We ran r²SCAN+rVV10 on an atomically thin sheet of Sn₂Ge₂Se₃S (remark: doubtful: it includes the strain energy of another functional's geometry) and found that its mixing enthalpy ΔH_mix with respect to SnGeSe₂ and SnGeS₂ in the same 2D structure is -3.931 meV atom⁻¹. When In₆Ga₂Se₅S₃ (Pm) is calculated with AM05, the calculated largest energy gap near the Fermi level is 0.522 eV and the calculated energy gap between occupied and unoccupied states is 0.522 eV. We ran HSE06@PBE on a (11-20) slab of InAlPSb (R3m) (4.3 Å thick) and found that its ionization potential (IP) is 5.68 eV. We ran DFT (PBE) on a (110) slab of B2 CoFe (6.0 Å thick) and found that its spin polarization ratio near the Fermi energy is -51.49 % and its max. atomic spin moment ms is 2.905 μ_B. We ran DFT (PBE) on the neutral O self-interstitial in OsPtO₄ (Cmmm) (24 atoms/cell) and found that its maximum host-atom displacement Δr_max is 0.588 angstrom. We ran PET-MAD-S 1.6 (machine-learned potential) on Sb at the Sn position in Mg₂SnPCl₃ (P4/mmm) (1 in every 4 substituted) and found that its substitution energy is 1.42 eV. When the neutral As self-interstitial in lautite (CuAsS) (24 atoms per supercell, pure elements as reference) is calculated with AM05 (remark: doubtful: it includes the strain energy of another functional's geometry), the formation energy E_f is 1.89 eV. We ran PBE+D3(BJ) on a neutral Se interstitial in SeS2 (C2) (24-atom cell) (remark: doubtful) and found that its calculated largest energy gap near the Fermi level is 1.232 eV. We ran r²SCAN+D3(BJ)-ATM on an atomically thin sheet of HfZrS₄ (P2/m) (2 monolayers) and found that its ionization potential (IP) is 6.73 eV. We ran DFT (PBE) on SnTiSiO6 (P1) (remark: doubtful) and found that its hole effective mass (harmonic mean over directions) is 4.012 m_0. We ran DFT-LDA on monoclinic ZrO2 (P21/c) and found that its cell volume per atom is 11.3 A^3/atom. Measurements on ZrO2 (P21/c) find a volume of 11.74 Å³/atom (diffraction). We ran DFT-LDA on Al at the Ge position (site 1 of 3) in Ge₃Si₇ (Cm) (1 in every 9 substituted) (remark: doubtful: it includes the strain energy of another functional's geometry) and found that its substitution energy is 0.76 eV.